Computed values

Q: What does DFT (r2SCAN) give for ordered SrHf0.5Ti0.5O3 in Amm2?
A: The lattice constant a is 7.960 angstrom, the unit-cell edge length b is 5.712 angstrom, the length of lattice vector c is 5.741 angstrom, the ρ_calc is 6.331 g cm⁻³, the average nearest-neighbour interatomic distance is 2.091 angstrom and the distance from oxygen to the closest atom in its first coordination shell is 1.875 angstrom.

Q: What does DFT-PBEsol give for ZrS2 in Fm-3m?
A: The lattice constant a is 6.190 angstrom, the ρ_calc is 4.351 g cm⁻³, the average nearest-neighbour interatomic distance is 2.680 angstrom and the closest interatomic contact involving zirconium is 2.680 angstrom.
As measured, ZrS2 (hexagonal, P-3m1) has a density of 3.87 g/cm³.

Task: estimate the PBE+D3(BJ) result for Sb4O3S3 in C2.
Answer: lattice constant a 11.05 angstrom, unit-cell edge length b 4.109 angstrom, length of lattice vector c 10.94 angstrom, ρ_calc 4.853 g cm⁻³, average nearest-neighbour interatomic distance 2.177 angstrom and lattice parameter β (conventional cell) 119.6 °

Task: estimate the DFT-PBEsol result for WCr2B3 in Amm2 (-2% biaxial strain in the (001) plane).
Answer: lattice constant a 8.695 angstrom, unit-cell edge length b 2.947 angstrom, length of lattice vector c 8.150 angstrom, ρ_calc 10.18 g cm⁻³, average nearest-neighbour interatomic distance 1.960 angstrom and distance from boron to the closest atom in its first coordination shell 1.729 angstrom

Q: What does DFT (r2SCAN) give for Ge6Sn2Se7Te in Pm?
A: The lattice constant a is 9.954 angstrom, the unit-cell edge length b is 4.029 angstrom, the length of lattice vector c is 10.86 angstrom, the ρ_calc is 5.531 g cm⁻³, the average nearest-neighbour interatomic distance is 2.656 angstrom and the lattice parameter β (conventional cell) is 111.1 °.

Task: estimate the DFT-PBEsol result for Si2GeO6 in C222 (+2.4% uniaxial strain along [100]).
Answer: lattice constant a 5.266 angstrom, unit-cell edge length b 9.014 angstrom, length of lattice vector c 5.594 angstrom, ρ_calc 2.811 g cm⁻³, average nearest-neighbour interatomic distance 1.634 angstrom and distance from silicon to the closest atom in its first coordination shell 1.622 angstrom

Q: What does DFT-PBE give for ordered LiTa0.5Nb0.5O3 in R-3 (at 12 GPa)?
A: The lattice constant a is 5.070 angstrom, the length of lattice vector c is 13.61 angstrom, the ρ_calc is 6.310 g cm⁻³, the average nearest-neighbour interatomic distance is 1.921 angstrom, the distance from lithium to the closest atom in its first coordination shell is 1.908 angstrom and the maximum distance from Li to its first-shell neighbors is 1.908 angstrom.

Task: estimate the PBE+D3(BJ) result for InVSe4 in P3m1 (no spin).
Answer: lattice constant a 3.528 angstrom, length of lattice vector c 23.49 angstrom, ρ_calc 6.315 g cm⁻³ and average nearest-neighbour interatomic distance 2.621 angstrom

Q: What does DFT-PBEsol give for In3AlGa2N6 in P31m (-1.5% uniaxial strain along [0001])?
A: The lattice constant a is 5.805 angstrom, the length of lattice vector c is 5.399 angstrom, the ρ_calc is 6.270 g cm⁻³, the average nearest-neighbour interatomic distance is 1.962 angstrom, the distance from gallium to the closest atom in its first coordination shell is 1.914 angstrom and the maximum distance from Ga to its first-shell neighbors is 2.033 angstrom.

Q: What does DFT (r2SCAN) give for ordered In0.25Ga0.75As0.75Sb0.25 in Cm?
A: The lattice constant a is 13.82 angstrom, the unit-cell edge length b is 4.172 angstrom, the length of lattice vector c is 7.233 angstrom, the ρ_calc is 5.418 g cm⁻³, the average nearest-neighbour interatomic distance is 2.503 angstrom and the lattice parameter β (conventional cell) is 99.79 °.

Q: What does DFT-PBEsol give for LuAgV4O12 in P-1?
A: The lattice constant a is 5.564 angstrom, the unit-cell edge length b is 7.095 angstrom, the length of lattice vector c is 7.154 angstrom, the ρ_calc is 4.278 g cm⁻³ and the average nearest-neighbour interatomic distance is 1.761 angstrom.

Q: What does DFT-PBE give for orthorhombic MnNiGe in Pnma?
A: The lattice constant a is 6.024 angstrom, the unit-cell edge length b is 3.664 angstrom, the length of lattice vector c is 7.102 angstrom, the ρ_calc is 7.892 g cm⁻³, the average nearest-neighbour interatomic distance is 2.395 angstrom and the distance from manganese to the closest atom in its first coordination shell is 2.534 angstrom.
In the lab, it shows a = 6.041, b = 3.717, c = 7.078 Å (100 K, synchrotron powder XRD, on the paper's own axes).

Task: estimate the DFT-PBEsol result for Na4AgAlSn2 in C2/m (-1% uniaxial strain along [001]).
Answer: lattice constant a 7.865 angstrom, unit-cell edge length b 9.561 angstrom, length of lattice vector c 5.498 angstrom, ρ_calc 3.732 g cm⁻³, average nearest-neighbour interatomic distance 2.959 angstrom and distance from silver to the closest atom in its first coordination shell 2.749 angstrom

Task: estimate the DFT (LDA) result for In3PAs2 in Imm2.
Answer: lattice constant a 4.222 angstrom, unit-cell edge length b 12.66 angstrom, length of lattice vector c 5.963 angstrom, ρ_calc 5.471 g cm⁻³ and average nearest-neighbour interatomic distance 2.558 angstrom

Q: What does DFT-PBEsol give for Cu2SnBi in P-6m2?
A: The lattice constant a is 4.232 angstrom, the length of lattice vector c is 5.070 angstrom, the ρ_calc is 9.604 g cm⁻³ and the average nearest-neighbour interatomic distance is 2.610 angstrom.

Q: What does DFT-PBEsol give for TiO2(B) in C2/m (+1.2% biaxial strain in the (010) plane)?
A: The lattice constant a is 12.32 angstrom, the unit-cell edge length b is 3.698 angstrom, the length of lattice vector c is 6.616 angstrom, the ρ_calc is 3.680 g cm⁻³, the average nearest-neighbour interatomic distance is 1.855 angstrom and the distance from titanium to the closest atom in its first coordination shell is 1.774 angstrom.
When TiO2 (C2/m) is measured, a = 12.197, b = 3.754, c = 6.535 Å (on the paper's own axes). When unstrained TiO2 (TiO2(B), monoclinic, C2/m) is measured, the density is 3.73 g/cm³.

Q: What does DFT (r2SCAN) give for MoCrSi2 in P21?
A: The lattice constant a is 4.721 angstrom, the unit-cell edge length b is 4.733 angstrom, the length of lattice vector c is 4.722 angstrom, the ρ_calc is 6.426 g cm⁻³, the average nearest-neighbour interatomic distance is 2.363 angstrom and the lattice parameter β (conventional cell) is 90.72 °.

Q: What does DFT-PBEsol give for La4MnFe3Si4 in P-4m2 (+1.5% biaxial strain in the (110) plane)?
A: The lattice constant a is 4.080 angstrom, the length of lattice vector c is 14.24 angstrom, the ρ_calc is 6.240 g cm⁻³, the average nearest-neighbour interatomic distance is 2.553 angstrom, the distance from iron to the closest atom in its first coordination shell is 2.318 angstrom and the maximum distance from Fe to its first-shell neighbors is 2.338 angstrom.

Q: What does DFT (LDA) give for In4Ga2P3As3 in Cm (-3% biaxial strain in the (001) plane)?
A: The lattice constant a is 17.35 angstrom, the unit-cell edge length b is 3.966 angstrom, the length of lattice vector c is 8.355 angstrom, the ρ_calc is 5.434 g cm⁻³, the average nearest-neighbour interatomic distance is 2.438 angstrom and the distance from arsenic to the closest atom in its first coordination shell is 2.404 angstrom.

Task: estimate the DFT-PBEsol result for rocksalt ScS.
Answer: lattice constant a 5.145 angstrom, ρ_calc 3.756 g cm⁻³ and average nearest-neighbour interatomic distance 2.572 angstrom
Measurements on it find a = 5.172 Å (300 K, powder X-ray diffraction) and a density of 3.66 g/cm³ (x-ray).

Q: What does DFT-PBEsol give for TaNb2WC4 in Pmm2 (+3% biaxial strain in the (001) plane)?
A: The lattice constant a is 2.935 angstrom, the unit-cell edge length b is 3.074 angstrom, the length of lattice vector c is 10.19 angstrom, the ρ_calc is 10.82 g cm⁻³, the average nearest-neighbour interatomic distance is 2.254 angstrom and the distance from carbon to the closest atom in its first coordination shell is 2.195 angstrom.

Q: What does DFT (r2SCAN) give for ordered Hf0.5Zr0.25Ti0.25Si in Pm (+4.5% biaxial strain in the (001) plane)?
A: The lattice constant a is 5.433 angstrom, the unit-cell edge length b is 3.908 angstrom, the length of lattice vector c is 6.592 angstrom, the ρ_calc is 7.217 g cm⁻³, the average nearest-neighbour interatomic distance is 2.618 angstrom and the distance from titanium to the closest atom in its first coordination shell is 2.656 angstrom.

Task: estimate the DFT (LDA) result for ordered FeNi2Ge0.5Si0.5 in P4/mmm (+2% biaxial strain in the (001) plane).
Answer: lattice constant a 3.571 angstrom, length of lattice vector c 6.737 angstrom, ρ_calc 8.646 g cm⁻³, average nearest-neighbour interatomic distance 2.439 angstrom, distance from iron to the closest atom in its first coordination shell 2.424 angstrom and maximum distance from Fe to its first-shell neighbors 2.525 angstrom

Task: estimate the DFT-PBEsol result for FeCoB2 in Pmn21 (+3% uniaxial strain along [010]).
Answer: lattice constant a 2.947 angstrom, unit-cell edge length b 5.372 angstrom, length of lattice vector c 3.898 angstrom, ρ_calc 7.341 g cm⁻³, average nearest-neighbour interatomic distance 1.946 angstrom and distance from iron to the closest atom in its first coordination shell 2.114 angstrom